formula	symmetry	case	functional	result	expt.
HfO4Si	P63mc	-	GGA-PBE	volume 23 Å³ per atom	HfO4Si (I41/amd): volume = 10.73 Å³/atom (diffraction)
MgTe3Zn2	P3m1	(11-20) facet, 8.7 Å film	GGA-PBEsol	electron affinity 3.4 eV	-
Al2As2In2PSb	Amm2	-	GGA-PBEsol	formation energy -0.2 eV per atom	-
MoNb	Cmmm	(010) facet, 11.5 Å film	GGA-PBE	work function 4.5 eV	-